Computed values

Formula & Space group & System & Functional & Remark & Result & observed \\
\hline
orthorhombic Zr4CN3 & Amm2, no. 38 & - & SevenNet-l3i5 (machine-learned potential) & - & polycrystalline shear modulus in the Voigt-Reuss-Hill approximation 60.22 GPa; VRH-averaged elastic modulus E 166.6 GPa; Poisson's ratio (Voigt–Reuss–Hill average) 0.383; longitudinal sound speed in the polycrystalline material 6.900 km s⁻¹; transverse sound velocity vt of the polycrystalline aggregate 3.004 km s⁻¹; Debye temperature derived from elastic moduli 429.3 K & - \\
ZrZnAl2 & P4/mmm & - & DFT (PBEsol) & without LO-TO splitting & highest phonon wavenumber at q = 0 (without LO–TO splitting) 332 cm-1 & - \\
Cr6AlGe & Pm-3 & on the lattice of Mo6AlGe & DFT (PBEsol) & - & frequency of the lowest Γ-point optical mode (negative values denote imaginary frequencies) -106.9 cm-1 & - \\
trigonal Ba3PbTa2O9 & P-3m1, no. 164 & - & HSE06 hybrid DFT & without LO-TO splitting & highest phonon wavenumber at q = 0 (without LO–TO splitting) 833 cm-1 & - \\
tetragonal Ta2AgGa5 & P4/mmm, no. 123 & - & r²SCAN+rVV10+SOC & - & theoretical bandgap 0.00 eV & - \\
monoclinic CaZnSn & C2/m, no. 12 & - & r²SCAN+SOC & - & mean density of states in a window of roughly ±0.2 eV centred on EF 0.318 states/eV per atom & - \\
orthorhombic Au2Ag2In3Sn5 & Fmm2, no. 42 & - & DFT (PBEsol) & - & mean density of states in a window of roughly ±0.4 eV centred on EF 0.386 states/eV per atom; Γ-point frequency of the computational cell's topmost phonon branch 150.8 cm-1; energy relative to the composition-weighted average of AuAgIn4 and AuAgSn4 in their P4/mmm forms -4.268 meV per atom & - \\
rhombohedral TiP2S6 & R3, no. 146 & - & r²SCAN+D3(BJ)-ATM & - & average volume per atom 22.2 Å^3/atom & TiP2S6 (Fdd2): volume 24.13 Å³/atom (diffraction) \\
CdHg3Se2STe & Cm & - & HSE06 hybrid DFT & - & theoretical smallest valence-to-conduction band gap at the same k-point 0.258 eV & - \\
monoclinic YAsS2 & Cm, no. 8 & - & PET-MAD-S 1.6+D3(BJ) (machine-learned potential) & - & bulk modulus 35 GPa & - \\
rhombohedral Ga2S2Te & R3m, no. 160 & - & rev-vdW-DF2 & - & average volume per atom 21.5 Å^3/atom & - \\
2H-SnS2 & - & - & HSE06+D3 & - & a-axis lattice constant 3.648 Å; length of lattice vector c 6.079 Å; density 4.332 g/cc; mean distance to the closest neighbouring atom 2.557 Å; shortest Sn–neighbor distance in the first coordination shell 2.557 Å; maximum first-shell Sn–neighbour separation r_max 2.557 Å & a = 3.64 Å (hP3), density 4.49 g/cm³ \\
Y2MnRu3Si4 & C222 & - & DFT (PBEsol) & doubtful: it relaxed to a cell whose proportions differ from the given one's by over 8% & mean density of states in a window of roughly ±0.4 eV centred on EF 0.593 states/eV per atom; spin polarization ratio near the Fermi energy -15.21 %; polycrystalline shear modulus in the Voigt-Reuss-Hill approximation 79.60 GPa; VRH-averaged elastic modulus E 204.3 GPa; Γ-point frequency of the computational cell's topmost phonon branch 403.3 cm-1; maximum site-projected spin moment 2.052 μB & - \\
orthorhombic Y2Fe4Si3Ge & Amm2, no. 38 & under biaxial strain of -2.4% in the (001) plane & PET-OMat-S (machine-learned potential) & - & average volume per atom 14.9 Å^3/atom & - \\
trigonal Sr3OS2 & P-3m1, no. 164 & - & TM & - & hole effective mass (harmonic mean over directions) 0.616 m_0 & - \\
delafossite CuGaO2 & R-3m, no. 166 & under biaxial strain of +1% in the (10-10) plane & r2SCAN meta-GGA & without LO-TO splitting & highest phonon wavenumber at q = 0 (without LO–TO splitting) 705 cm-1 & unstrained CuGaO2 (rhombohedral delafossite, R-3m): highest zone-centre phonon 729 cm⁻¹ (Raman spectroscopy) \\
Au4Co3 & I4/mmm & - & SevenNet-l3i5 (machine-learned potential) & - & average volume per atom 15.0 Å^3/atom & - \\
rhombohedral BaSrPCl & R3m, no. 160 & - & r2SCAN meta-GGA & without LO-TO splitting & highest phonon wavenumber at q = 0 (without LO–TO splitting) 236 cm-1 & - \\
c-BN & - & - & DFT (PBEsol) & without LO-TO splitting & highest phonon wavenumber at q = 0 (without LO–TO splitting) 1047 cm-1 & highest zone-centre phonon 1056 cm⁻¹ (zinc blende (cubic), Raman scattering) \\
KLiMg2As2 & P4mm & - & DFT-LDA & - & theoretical bandgap 1.16 eV & - \\
orthorhombic MgCd2ZnSe4 & Amm2, no. 38 & - & DFT (PBEsol) & without LO-TO splitting & highest phonon wavenumber at q = 0 (without LO–TO splitting) 293 cm-1 & - \\
orthorhombic Sc2Pt4ZnCd & Cmmm, no. 65 & - & HISS & - & theoretical bandgap 0.00 eV & - \\
tetragonal Mg4RhZn & P4/mmm, no. 123 & - & DFT (PBEsol) & - & heat of formation -0.20 eV/atom & - \\
orthorhombic TaPd2 & Immm, no. 71 & ε_[001] = -1.5%, uniaxial & DFT (PBEsol) & without LO-TO splitting & highest phonon wavenumber at q = 0 (without LO–TO splitting) 216 cm-1 & - \\
tetragonal HfAg2 & P4/nmm, no. 129 & external pressure of 7.5 GPa & rev-vdW-DF2 & - & mean density of states in a window of roughly ±0.2 eV centred on EF 0.358 states/eV per atom & - \\
Cd2HgBeS4 & Pmm2 & - & r2SCAN meta-GGA & without LO-TO splitting & highest phonon wavenumber at q = 0 (without LO–TO splitting) 513 cm-1 & - \\
trigonal GaAl2Sb3 & P3m1, no. 156 & external pressure of 8 GPa & SCAN+rVV10 & - & average volume per atom 25.9 Å^3/atom & - \\
orthorhombic SiSe2 & Ibam, no. 72 & external pressure of 8 GPa & DFT-LDA & without LO-TO splitting & highest phonon wavenumber at q = 0 (without LO–TO splitting) 511 cm-1 & SiSe2 (bulk chain structure of edge-sharing tetrahedra, Ibam) at ambient pressure: highest zone-centre phonon 515 cm⁻¹ (Raman) \\
tetragonal Hf2GeSb3 & P-4m2, no. 115 & - & mBEEF & - & average volume per atom 21.4 Å^3/atom & - \\
InP & Cmc21 & - & DFT (PBEsol) & - & Γ-point frequency of the computational cell's topmost phonon branch 326.5 cm-1 & - \\
rhombohedral Sc5C & R-3m, no. 166 & - & SG4 & - & average volume per atom 20.9 Å^3/atom & - \\
tetragonal RbKLi2Se2 & P4mm, no. 99 & under biaxial strain of +1.5% in the (110) plane & r²SCAN+D3(BJ) & - & static dielectric constant 8.0 & - \\